Computed values

Ti₃VC₂N₂ (space group P4mm) by SCAN → density of states within about 0.2 eV of the Fermi level 0.347 states/eV per atom
VRu₃O₈ (space group Immm) by PBEsol → lowest optical phonon at the zone centre (negative if imaginary) -325.8 cm⁻¹
ZnAl₂Se₄ (space group I4̄2m) by PBEsol → energy relative to the P-42m structure -0.21 meV/atom
Ta₂NiSi₂ (space group Immm) by r2SCAN+rVV10 → density of states within about 0.2 eV of the Fermi level 0.219 states/eV per atom
NiAs-type SnCu, (101̄0) biaxial strain, ε = -1.2% by r2SCAN → volume 18.4 Å³/atom; vs observed: unstrained SnCu (P63/mmc): volume = 19.33 Å³/atom (diffraction)
Y₂Pt₃PdAl₂ (space group P3m1) by TM → density of states within about 0.2 eV of the Fermi level 0.547 states/eV per atom
PbCdSn2Sb4 (space group I-4), -0.8% biaxial strain in the (001) plane by r2SCAN (remark: without LO-TO splitting) → top optical phonon 169 cm-1
Pt₅S₃Se₅Te₂ (space group P3m1), (0001) plane strained biaxially by -3%, remaining dimensions unchanged by rVV10 → density of states within about 0.4 eV of the Fermi level 0.319 states/eV per atom, mean in-plane stress, positive in tension -6.767 GPa
TaTi3Au2 (space group Amm2) by r2SCAN+D3(BJ)-ATM+SOC → density of states within about 0.2 eV of the Fermi level 0.913 states/eV per atom
NiZnGa (space group Imma) by PBEsol → bulk modulus 120 GPa
YNbO₄ (space group Cmmm) by G0W0+BSE → binding energy of the lowest direct exciton 0.865 eV, refractive index at 589 nm with excitons 2.255
arsenopyrite FeAsS, under 3 GPa pressure by HSE06 → calculated band gap 1.46 eV; vs observed: FeAsS (P21/c) at ambient pressure: band gap = 0.78 eV
MoVSe₄ (space group P6̄m2) by PBEsol (remark: doubtful: it includes the strain energy of another functional's geometry) → energy of formation -0.69 eV/atom
2H-WS₂ (space group P6₃/mmc) by PET-OMAD-S+D3(BJ) (machine-learned potential) → volume 16.5 Å³/atom; vs observed: volume = 17.68 Å³/atom (diffraction)
Ga2AlN2P (space group P3m1), +2% biaxial strain in the (11-20) plane, other dimensions held by r2SCAN (remark: doubtful) → phonon-limited resistivity at 300 K 32.9 μΩ cm
CdIr₂Sn₂ (space group P3̄m1), (0001) biaxial strain, ε = +2% by HISS (remark: without LO-TO splitting) → top optical phonon 214 cm-1
Rb2AuCl (space group Cmcm), +2.4% uniaxial strain along [010] by HSE06 → longest distance from Au to its first shell of neighbours 2.997 Å, mean transverse strain -0.500 %
hexagonal YSi₂, uniaxial [11̄00] strain of +2.4% by r2SCAN → mean transverse strain -1.417 %
Ta₄AlGa₃B₄ (space group Cm) by SG4 → volume 12.4 Å³/atom
Ca₂RuZn₆ (space group P3̄m1) by SevenNet-l3i5 (machine-learned potential) → lowest optical phonon at the zone centre (negative if imaginary) 80.35 cm⁻¹
CaAg₂SiSe₂S₂ (space group C2) by HSE06 → calculated band gap 1.27 eV
Sc3Pd2Ga (space group P4/mmm) by PET-OMat-S (machine-learned potential) → volume 18.5 Å³/atom
TiMoCu (space group P4/nmm) by LDA → density of states within about 0.2 eV of the Fermi level 0.541 states/eV per atom
V₃Mo₃Si₂ (space group R32) by r2SCAN → phonon-limited resistivity at 300 K 40.0 μΩ cm
YBi₃O₄Se₂ (space group Amm2) by mBEEF → volume 18.4 Å³/atom
Ba₂PbV₆O₁₈ (space group C222) by HSE06 (remark: doubtful: the cell and its end members may not have kept one structure) → energy of mixing from BaV2O6 and PbV2O6 in the C222 structure 5.239 meV/atom
K₂Ti₂O₅ (space group C2/m) by r2SCAN → energy of formation -2.92 eV/atom
CrMoPt₈ (space group P4/m) by AM05 → energy of formation -0.21 eV/atom
V₅Ag (space group Cmmm) by r2SCAN+rVV10 → volume 13.8 Å³/atom
LiH₃SO (space group C2/m) by HSE06+D3 → density 1.405 g/cm³, mean distance to the nearest neighbour 1.335 Å, lattice constant a 7.754 Å, lattice constant b 9.343 Å, lattice constant c 4.058 Å, β of the conventional cell 111.1 °
Pb5CdS6 (space group P-3m1) by WC → calculated smallest direct gap 0.445 eV
LiGaTe₂ (space group P4̄m2) by PBEsol → calculated smallest direct gap 0.657 eV; vs observed: LiGaTe2 (I-42d): band gap = 2.41 eV